Y6Zn5Ge (Cmmm) was studied in DFT-r2SCAN, where its mean atomic volume equals 22.5 Å3/atom.

Within r2SCAN+rVV10, Y8CuAs3Te4 (R-3m) is found to have a mean atomic volume of 26.6 Å3/atom.

Within DFT-r2SCAN, MnRh3Zn2 (Cmmm) is found to have a mean atomic volume of 13.4 Å3/atom.

Within DFT-r2SCAN, SrIrGa2 (P63/mmc) is found to have a mean atomic volume of 21.7 Å3/atom.

Within DFT-r2SCAN, CaScZn2 (P4/mmm) is found to have a mean atomic volume of 20.9 Å3/atom.

Within r2SCAN+rVV10, C10H24Cl4CuN4S2 (P-1) is found to have a mean atomic volume of 10.2 Å3/atom. In the lab, it shows a volume of 10.72 Å³/atom (293 K, diffraction).

BaZn2GaSi (I4mm) was studied in DFT-r2SCAN, where its mean atomic volume equals 21.1 Å3/atom.

Within r2SCAN+U, Cr2SnTeO8 (Cmmm) is found to have a mean atomic volume of 10.9 Å3/atom.

Ti5VFe4 (P4/mmm) was studied in DFT-r2SCAN, where its mean atomic volume equals 13.3 Å3/atom.

Sc2CuAg3 (P4mm) was studied in DFT-r2SCAN, where its mean atomic volume equals 17.6 Å3/atom.

LaMg3Rh8 (R3m) was studied in DFT-r2SCAN, where its mean atomic volume equals 16.7 Å3/atom.

Within DFT-r2SCAN, Ba4Ag2O (P21/m) is found to have a mean atomic volume of 39.8 Å3/atom.

Within DFT-r2SCAN, Pd6GeSi2 (P-62m) is found to have a mean atomic volume of 14.5 Å3/atom.

Within DFT-r2SCAN, Fe2NbGe (Fm-3m) is found to have a mean atomic volume of 13.2 Å3/atom.

Within DFT-r2SCAN, TiTaRhPt (I-4m2) is found to have a mean atomic volume of 15.5 Å3/atom.

Within r2SCAN+rVV10, La7As5Te (Cmcm) is found to have a mean atomic volume of 31.1 Å3/atom.